DFT results

crystal  space group  case  method  remark  result  experiment
In$_2$S$_2$Se  C2/c, no. 15  -  PBEsol  -  density of states within about 0.2 eV of the Fermi energy 0.090 states/eV per atom; modulus of rigidity (Hill average) 22.35 GPa; Young's modulus E in the Hill approximation 60.92 GPa; ν$_H$ 0.363; longitudinal wave speed c$_L$ in a polycrystal 4.399 km s⁻¹; isotropic aggregate V$_S$ 2.042 km s⁻¹  -
BaCuSi (11$\bar{2}$0)  P$\bar{6}$m2, no. 187  12.3 Å film  PBEsol  -  density of states within about 0.2 eV of the Fermi energy 0.848 states/eV per atom  -
Y$_3$Rh$_2$NiIn$_3$ (10$\bar{1}$0)  P$\bar{6}$2m, no. 189  6.4 Å film  r2SCAN+rVV10  -  density of states within about 0.2 eV of the Fermi energy 0.627 states/eV per atom  -
Ca$_2$Au$_3$Zn$_6$ (10$\bar{1}$0)  P$\bar{6}$2m, no. 189  13.2 Å film  PBEsol  doubtful  density of states within about 0.2 eV of the Fermi energy 0.362 states/eV per atom  -
TiIrO$_4$  -  thin film exposing the (110) face, about 9 Å thick ({100} on the underlying tetragonal axes), with S for the outermost O  rev-vdW-DF2  -  density of states within about 0.2 eV of the Fermi energy 0.491 states/eV per atom  -
BaCaFeN$_2$ (0 1 0)  C2/m, no. 12  4.9 Å film  PBEsol+SOC  not the ground state  density of states within about 0.2 eV of the Fermi energy 0.494 states/eV per atom; largest on-site spin moment 1.308 μ_B; largest orbital moment magnitude on any atom 0.035 μ_B  -
CoNi  R-3m  -  N12  -  density of states within about 0.2 eV of the Fermi energy 1.190 states/eV per atom; mean carrier speed at the Fermi energy 2.817 10⁵ m/s; spin polarization near the Fermi level -74.62 %; largest on-site spin moment 1.580 μ_B  CoNi (alloy, Fm-3m): ordered moment = 1.8 μB (for Co, neutron diffuse scattering)
CoAg  P3m1, no. 156  -  HSE12  -  density of states within about 0.2 eV of the Fermi energy 0.202 states/eV per atom; spin polarization near the Fermi level -1.86 %; largest on-site spin moment 2.281 μ_B  -
MnFe$_5$Co$_2$ (0 1 0)  Cmm2, no. 35  3.9 Å film  PBEsol  doubtful  density of states within about 0.2 eV of the Fermi energy 1.011 states/eV per atom; spin polarization near the Fermi level -34.32 %; largest on-site spin moment 2.710 μ_B  -
TiNi$_2$ (10$\bar{1}$0)  P6$_3$/mmc, no. 194  12.2 Å film  HSE06  -  density of states within about 0.2 eV of the Fermi energy 0.765 states/eV per atom  -
WPt$_5$Cu$_4$  P4/mmm, no. 123  -  r²SCAN  -  density of states within about 0.2 eV of the Fermi energy 0.685 states/eV per atom  -
TiW$_4$ (1 1 0)  I4/m, no. 87  14.9 Å film  HSE06  -  density of states within about 0.2 eV of the Fermi energy 0.616 states/eV per atom  -
PuSb  Fm-3m  -  optPBE-vdW  -  density of states within about 0.2 eV of the Fermi energy 3.533 states/eV per atom; mean carrier speed at the Fermi energy 0.745 10⁵ m/s; spin polarization near the Fermi level 97.44 %; largest on-site spin moment 5.057 μ_B  ordered moment = 0.63 μB (for Pu)
WNi2Cu  P4/mmm  (110) surface, 5.6 Å film  PBEsol  -  density of states within about 0.2 eV of the Fermi energy 0.638 states/eV per atom  -
rock-salt InAs  -  -  WC  -  density of states within about 0.2 eV of the Fermi energy 0.581 states/eV per atom; mean carrier speed at the Fermi energy 8.388 10⁵ m/s  -
Ti$_5$Ta (10$\bar{1}$0)  P$\bar{6}$2m, no. 189  4.3 Å film  HSE06  -  density of states within about 0.2 eV of the Fermi energy 1.566 states/eV per atom  -
Ni2AuIn  I-4m2  (100) surface, 7.6 Å film  LDA  -  density of states within about 0.2 eV of the Fermi energy 0.876 states/eV per atom  -
La2Ir2Cu  Immm  -  optB88-vdW  -  density of states within about 0.2 eV of the Fermi energy 0.619 states/eV per atom  -
Mg$_4$AlSn (1 0 1)  P4/mmm, no. 123  7.7 Å film  HSE06  -  density of states within about 0.2 eV of the Fermi energy 0.173 states/eV per atom  -
LaAu$_2$ZnAl  I$\bar{4}$m2, no. 119  -  HSE06  -  density of states within about 0.2 eV of the Fermi energy 0.566 states/eV per atom  -
Ba$_2$SrZn$_2$Ga$_2$ (11$\bar{2}$0)  R$\bar{3}$m, no. 166  4.5 Å film  PBEsol  -  density of states within about 0.2 eV of the Fermi energy 1.039 states/eV per atom  -
MnAl  -  thin film exposing the (100) face, about 8 Å thick (on the ordered crystal's own axes), with In for the outermost Al  HSE06  -  density of states within about 0.2 eV of the Fermi energy 0.406 states/eV per atom; spin polarization near the Fermi level -24.39 %; largest on-site spin moment 3.868 μ_B  -
Ti$_2$GaN MAX phase (10$\bar{1}$0)  -  7.7 Å film  HSE06  -  density of states within about 0.2 eV of the Fermi energy 0.523 states/eV per atom  -
TaMo$_6$ (11$\bar{2}$0)  R$\bar{3}$, no. 148  17.6 Å film  WC  -  density of states within about 0.2 eV of the Fermi energy 0.739 states/eV per atom  -
Ti$_2$Nb (0 0 1)  I4/mmm, no. 139  8.7 Å film  r2SCAN+SOC  -  density of states within about 0.2 eV of the Fermi energy 1.732 states/eV per atom  -
TaNbWRu  F-43m  (110) surface, 4.5 Å film  PBEsol  -  density of states within about 0.2 eV of the Fermi energy 1.080 states/eV per atom  -
V$_2$AlC (11$\bar{2}$0)  R3m, no. 160  5.8 Å film  PBEsol  -  density of states within about 0.2 eV of the Fermi energy 0.589 states/eV per atom  -
Co$_2$Pd$_3$Ni$_4$ (0 0 1)  C2/m, no. 12  11.0 Å film  r2SCAN+rVV10  -  density of states within about 0.2 eV of the Fermi energy 1.002 states/eV per atom; spin polarization near the Fermi level -75.53 %; largest on-site spin moment 2.251 μ_B  -
h-W$_2$N$_3$  -  -  r2SCAN+rVV10  -  density of states within about 0.2 eV of the Fermi energy 0.360 states/eV per atom  -
TaW$_5$Mo (0 1 0)  Fmm2, no. 42  11.2 Å film  PBEsol  -  density of states within about 0.2 eV of the Fermi energy 0.662 states/eV per atom  -
Ag$_2$Al$_7$  P$\bar{3}$1m, no. 162  -  PBEsol  doubtful  density of states within about 0.2 eV of the Fermi energy 0.310 states/eV per atom  -
Mg$_2$AuAg (1 1 0)  Fm$\bar{3}$m, no. 225  13.9 Å film  r2SCAN+D3(BJ)-ATM+SOC  -  density of states within about 0.2 eV of the Fermi energy 0.309 states/eV per atom  -